Simulation summary

formula	space group	case	theory	remark	result	experiment
MoSeS	C2/m	-2% biaxial strain in the (100) plane	GFN1-xTB (tight binding)	doubtful: it relaxed to a cell whose proportions differ from the given one's by over 8%	strain energy E_s 8.291 meV atom⁻¹; mean in-plane normal stress in the tension-positive convention -3.608 GPa	-
Rb₃Bi	Fm3̄m, #225	2 GPa	GW (G0W0 from PBE)	-	theoretical band gap 1.1 eV	-
Pb₂SeTe	R3̄m, #166	2 GPa	PBEsol	-	softest optical mode frequency at q = 0 (negative if unstable) 61.40 1/cm	-
MgCd2Se3	P21	-1% uniaxial strain along [010]	PBEsol	doubtful: it relaxed to a cell whose proportions differ from the given one's by over 8%	hole effective mass (harmonic mean over directions) 0.322 mₑ; strain energy E_s 0.343 meV atom⁻¹; uniaxial stress (+ tensile, − compressive) -0.402 GPa	-
CoFe	P6̄m2, #187	under uniaxial strain of +2% in the [0001] direction	PBE	doubtful	strain averaged over the two transverse directions -0.421 %	-
wurtzite CuCl	P63mc	-0.5% biaxial strain in the (0001) plane	PW91	-	atomic volume 20 Å^3/atom	unstrained CuCl (P63mc): volume 21.25 Å³/atom (diffraction)
B1 MgSe	-	-	B3LYP	-	theoretical smallest valence-to-conduction band gap at the same k-point 3.860 eV	MgSe (zincblende, F-43m): band gap 4.0 eV
FeCoB₂	Cc, #9	-	r2SCAN	-	magnetic moment 0.3 μB/atom	-
BiSb₃Se₃Te₃	R3m, #160	1.5 GPa	LDA	-	theoretical band gap 0.0 eV	-
Ti₇NbC₄	R3m, #160	-2.4% biaxial strain parallel to (101̄0)	GFN1-xTB (tight binding)	-	atomic volume 12 Å^3/atom	-
Mo₄Ag	Fmmm, #69	under uniaxial strain of +3% in the [010] direction	PBE	-	first-shell Mo bond distance (max.) 3.333 angstrom; strain averaged over the two transverse directions -0.830 %	-
Nb₂S₃Se	-	2D slab	PBEsol	-	mean density of states in a window of roughly ±0.2 eV centred on E_F 0.812 states/eV per atom	-
LiCaP	P6̄2m, #189	+2% biaxial strain parallel to (0001)	GW (G0W0 from PBE)	-	theoretical band gap 2.6 eV	-
Fe2PtPdNi8	P2/m	+1% biaxial strain in the (001) plane	PBE	-	atomic volume 12 Å^3/atom	-
Cs₄SnPI₃	P6̄m2, #187	-	PBE	-	atomic volume 59 Å^3/atom	-
CsCl-type CoTi	-	-	SevenNet-l3i5 (machine-learned potential)	-	formation energy per atom -0.4 eV per atom	formation enthalpy -82.6 kJ/mol, or -0.428 eV/atom (298 K, direct synthesis calorimetry)